First-principles data

HSEsol run on Rb2GeBr2I2 in No. 139 finished: calculated band gap = 1.64 eV
TM run on Mo4GaTe4Se4 in F-43m, -0.75% biaxial strain in the (001) plane finished: calculated band gap = 0.00 eV
DFT (PBEsol) run on Mg4Zn3O7 in No. 166, ordering with R-3m symmetry, 29% of pairs unlike finished: calculated band gap = 2.35 eV
r2SCAN+D3(BJ) run on LiZn2AlSe4 in No. 82 finished: calculated band gap = 2.68 eV
HLE17 run on rhombohedral bismuth telluride in No. 166, uniaxial strain ε = +1.6% along [0001] finished: calculated band gap = 0.91 eV [experiment: unstrained Bi2Te3 (R-3m): band gap 0.14 eV (300 K, optical absorption)]
HSE06 hybrid DFT run on Mn2CoN in No. 187, with the lattice vectors of Mn2IrN finished: calculated band gap = 0.00 eV
DFT (PBEsol) run on beta-WB in Cmcm, +1.6% uniaxial strain along [010], other dimensions held finished: calculated band gap = 0.00 eV [experiment: unstrained WB (Cmcm): band gap 0 eV (a metal, no gap)]
r2SCAN+rVV10 run on Zr2TiS6 in P-31m, P-31m order with 67% unlike pairs finished: calculated band gap = 0.79 eV
DFT (PBEsol) run on RuTi2O6 in No. 149, biaxially strained by +1.5% in the (0001) plane, cell otherwise fixed finished: calculated band gap = 0.00 eV
HSEsol+SOC run on TlSe-type In0.5Ga0.5Se in No. 140, biaxially strained by +3.6% in the (001) plane, cell otherwise fixed finished: calculated band gap = 0.19 eV
HSE06 hybrid DFT run on ordered Ga0.25Al0.75P0.25As0.75 in No. 156 finished: calculated band gap = 2.08 eV
r2SCAN meta-GGA run on ordered Cd0.4Hg0.6S0.4Se0.6 in No. 8, (100) in-plane biaxial strain of -2.4% (remark: doubtful: the gap is so narrow that the bands may be crossed or inverted) finished: calculated band gap = 0.07 eV
HSE06 hybrid DFT run on B2 MoW in Pm-3m finished: calculated band gap = 0.00 eV
HSE06 hybrid DFT run on ordered Mg0.25Hg0.75Se in No. 7, uniaxial strain ε = +2% along [001] finished: calculated band gap = 0.56 eV
HSE12s run on Ta4RhSn in No. 97 finished: calculated band gap = 0.00 eV
DFT (PBEsol) run on Hf2Pt2GaBi in No. 31 finished: calculated band gap = 0.82 eV
evGW0@PBEsol run on Mg2LiAlTe4 in No. 121 finished: calculated band gap = 3.68 eV
PBEsol+D3 run on SeO2 (selenium dioxide) in No. 4 (remark: doubtful: it relaxed to a cell whose proportions differ from the given one's by over 8%) finished: calculated band gap = 2.23 eV
r2SCAN+D3(BJ) run on β-vanadium pentoxide in No. 11, (001) in-plane biaxial strain of -1% finished: calculated band gap = 1.84 eV [experiment: unstrained V2O5 (Pmmn): band gap 2.1 eV]
DFT (PBEsol) run on Pt2CoNiAl6 in No. 6 finished: calculated band gap = 0.00 eV
WC run on MnFe5PtCo in No. 38, P = 7.5 GPa finished: calculated band gap = 0.00 eV
DFT (PBEsol) run on WMoRuCo5 in No. 1 finished: calculated band gap = 0.00 eV
evGW0@r2SCAN run on SnC2N2Se2 in P-1, at 2 GPa finished: calculated band gap = 3.43 eV
r2SCAN meta-GGA run on GaAl2B2Sb5 in R3m finished: calculated band gap = 0.00 eV